Calculations on TlCl (Fm-3m) (+2.25% uniaxial strain along [001], other dimensions held) with DFT (PBE) yield an energy relative to the unstrained structure of 1.640 meV/atom and a uniaxial stress (tension positive) of 0.712 GPa. Calculations on FeNiBP (Pm) (at 6 GPa) with DFT (PBE) yield a N(E) within ~0.2 eV of E_F of 0.539 states/eV per atom. Calculations on Hg2SnS3 (P-3m1) with HSE06 hybrid DFT yield a theoretical band gap of 0.00 eV. Calculations on YO (yttrium monoxide) (No. 216) (+2% equibiaxial strain in (110)) with DFT (PBEsol) yield a N(E) within ~0.2 eV of E_F of 0.792 states/eV per atom, an average electron speed at the Fermi level of 3.831 10⁵ m/s, an energy relative to the unstrained structure of 8.619 meV/atom and a mean in-plane stress σ_∥ (positive = tensile) of 3.930 GPa. Calculations on famatinite-type Cu3AsSe4 with PET-OMat-S (machine-learned potential) yield a mean atomic volume of 22.1 A^3/atom. With r2SCAN meta-GGA, we obtain for Ga6PAs5 (No. 156) an average electron effective mass of 0.07 m₀. With PET-OMAD-S (machine-learned potential), we obtain for Sn3Sb4 (No. 176) an enthalpy of formation of 0.20 eV/atom. Calculations on α-NaS (P-62m) (+2% biaxial strain in the (0001) plane) with DFT (PBE) yield an average electron effective mass of 0.38 m₀. Calculations on monoclinic Ni4B3 (+3% equibiaxial strain in (100)) with r2SCAN meta-GGA yield a N(E) within ~0.4 eV of E_F of 0.419 states/eV per atom. With HSE06 hybrid DFT, we obtain for LaCuS2 (No. 14) a theoretical smallest direct gap of 2.212 eV. Calculations on In3Ga2AlSb6 (No. 156) with PET-OMat-S (machine-learned potential) yield an enthalpy of formation of -0.11 eV/atom. Calculations on BiF3 (bismuth trifluoride) (No. 225) (Fm-3m starting geometry) with DFT (PBEsol) yield a mean atomic volume of 11.5 A^3/atom. When it is measured, the volume is 12.09 Å³/atom (295 K, diffraction). With r2SCAN meta-GGA, we obtain for BN (boron nitride) (No. 216) (under uniaxial strain of +1.5% in the [111] direction) an energy relative to the unstrained structure of 3.821 meV/atom and a uniaxial stress (tension positive) of 14.29 GPa. With PET-OMat-S (machine-learned potential), we obtain for In3Ga2P5 (R3m) a bulk modulus B of 64 GPa. Calculations on PbZr3O4F6 (No. 225) with r2SCAN meta-GGA yield a lowest ω_opt(Γ) (< 0 if imaginary) of 55.70 cm-1. With DFT-LDA, we obtain for Cs3BrI2 (No. 123) (+1% equibiaxial strain in (001)) a mean atomic volume of 41.4 A^3/atom. Calculations on In2Ga2SSe3 (P3m1) (+1% uniaxial strain along [1-100]) with PBE+D3(BJ) yield a lattice parameter along the a axis of 3.878 angstrom, a c lattice constant of 16.13 angstrom, a calculated density of 5.076 g cm⁻³, a nearest-neighbor distance averaged over all atoms of 2.543 angstrom, a shortest In nearest-neighbour distance of 2.621 angstrom and a largest In–ligand distance in the first coordination shell of 2.626 angstrom. With DFT (PBE), we obtain for NaO (sodium peroxide) (No. 131) a mean atomic volume of 16.6 A^3/atom. When NaO (P-62m) is measured, the volume is 12.40 Å³/atom (diffraction). With PBE0@PBE, we obtain for matlockite (PbFCl) (at 4 GPa) a theoretical band gap of 5.14 eV. As measured, PbFCl (P4/nmm) at ambient pressure has a band gap of 5.2 eV (single crystal, reflection spectroscopy). Calculations on Sc4In3N7 (No. 12) with DFT (PBEsol) (remark: doubtful) yield an orientationally averaged effective hole mass (harmonic average) of 0.682 m₀. With BLYP, we obtain for ScGeGaTe4 (No. 119) a N(E) within ~0.2 eV of E_F of 0.537 states/eV per atom. Calculations on rock salt cadmium telluride (+1% equibiaxial strain in (001)) with DFT (PBE) yield a mean atomic volume of 29.1 A^3/atom. Experimentally, unstrained CdTe (F-43m) has a volume of 34.01 Å³/atom (diffraction). With DFT (PBEsol), we obtain for Cs2SiF6 (cesium hexafluorosilicate) (No. 225) (under uniaxial strain of +1% in the [111] direction) a lowest ω_opt(Γ) (< 0 if imaginary) of 59.45 cm-1, an ε_∞ (isotropic average) of 2.051, a long-wavelength refractive index n_∞ averaged over polarisation directions of 1.432 and a refractive index difference n_e − n_o of 0.000. Measurements on unstrained Cs2SiF6 (Fm-3m) find a refractive index of 1.38 (at 589.3 nm). Calculations on La2GaScO6 (No. 123) with DFT-LDA yield an average electron effective mass of 0.58 m₀. Calculations on W2S3Se (P-3m1) with optB86b-vdW (remark: doubtful: it includes the strain energy of another functional's geometry) yield an enthalpy of formation of -0.87 eV/atom. Calculations on In2GaP3 (No. 156) (using the In2GaAs3 cell parameters) with PET-OMAD-S (machine-learned potential) yield a G_H of 31.36 GPa, a Hill-averaged Young's modulus of 74.27 GPa, a C11 of 84.74 GPa, a C12 of 18.92 GPa, a C13 of 12.78 GPa and a C33 of 94.16 GPa. With DFT (PBE), we obtain for Cu2Ni3Sn2 (No. 8) (-1.2% equibiaxial strain in (100)) a largest Sn–ligand distance in the first coordination shell of 3.185 angstrom and a strain perpendicular to the (100) plane of 2.268 %. Calculations on In3GaN4 (P-43m) (+3.6% biaxial strain in the (110) plane) with DFT (PBEsol) yield a mean atomic volume of 15.1 A^3/atom. Calculations on SnBeS2 (No. 8) with MACE-MPA-0+D3(BJ) (machine-learned potential) (remark: without LO-TO splitting) yield a top zone-centre optical mode of 487 cm-1. With DFT (PBE), we obtain for α-tungsten diphosphide (-1.5% equibiaxial strain in (001)) a largest P–ligand distance in the first coordination shell of 2.768 angstrom and a strain perpendicular to the (001) plane of 1.002 %. With r2SCAN meta-GGA, we obtain for GaAlN2 (No. 156) an orientationally averaged effective hole mass (harmonic average) of 0.637 m₀. With r²SCAN+rVV10, we obtain for TaSe2 (P63/mmc) a mean atomic volume of 22.5 A^3/atom. Measurements on it find a volume of 21.58 Å³/atom (diffraction).